AgCuZnAl in F-43m by HSE06 -> elastic stiffness constant C44 75.80 GPa, ν_VRH 0.353
BN in #216 by GFN1-xTB (tight binding) -> calculated direct band gap 9.876 eV; vs measured: BN (hexagonal (layered), P63/mmc): smallest direct gap 6.42 eV (film, 300 K, photocurrent excitation spectroscopy)
ordered BeSe0.5Te0.5 in #122 by SCAN+rVV10 (remark: doubtful) -> electron effective mass 0.34 m₀
MgYFe4 in #216 by PBEsol -> calculated bandgap 0.00 eV